1. α-BeH2 (space group Ibam): rVV10 computed band gap 5.69 eV
2. Gd(NO$_3$)(OH)$_2$ (space group P2$_1$, No. 4), geometry: r2SCAN-rVV10: LC-ωPBE computed band gap 11.37 eV
3. boron antimonide (BSb) (space group F-43m, No. 216): MS2 computed band gap 0.87 eV
4. tantalum trichloride (TaCl$_3$) (space group C2/m, No. 12): revPBE+D3 computed band gap 0.23 eV
5. omeiite (OsAs2) (space group Pnnm): revPBE+D3 computed band gap 0.70 eV; vs measured: optical gap = 0.9 eV (298 K, approximate, diffuse reflectance)
6. BeBr2 (space group Ibam): r2SCAN computed band gap 5.95 eV
7. bismuth copper oxyselenide (BiCuOSe) (space group P4/nmm, No. 129), single point on the r2SCAN geometry: HSE06 computed band gap 1.11 eV; vs measured: band gap = 0.8 eV (ZrCuSiAs type)
8. gamma-InSe (space group R3m): r2SCAN computed band gap 0.91 eV; vs measured: band gap = 1.26 eV (γ, single crystal, 300 K, direct)
9. LiEuPSe$_4$ (space group Ama2, No. 40), geometry: r2SCAN-rVV10: PBE0 computed band gap 2.10 eV; vs measured: band gap = 2.0 eV
10. Cu2CoSnS4 (space group I-42m): r²SCANh computed band gap 1.51 eV
11. spinel iron orthogermanate, structure optimized with r2SCAN+U: HISS computed band gap 3.57 eV; vs measured: optical gap = 2.3 eV (spinel, single crystal, approximate, optical absorption edge)
12. wurtzite zinc sulphide: PBE computed band gap 2.06 eV; vs measured: band gap = 3.91 eV (2H, 2 K, gap at Gamma)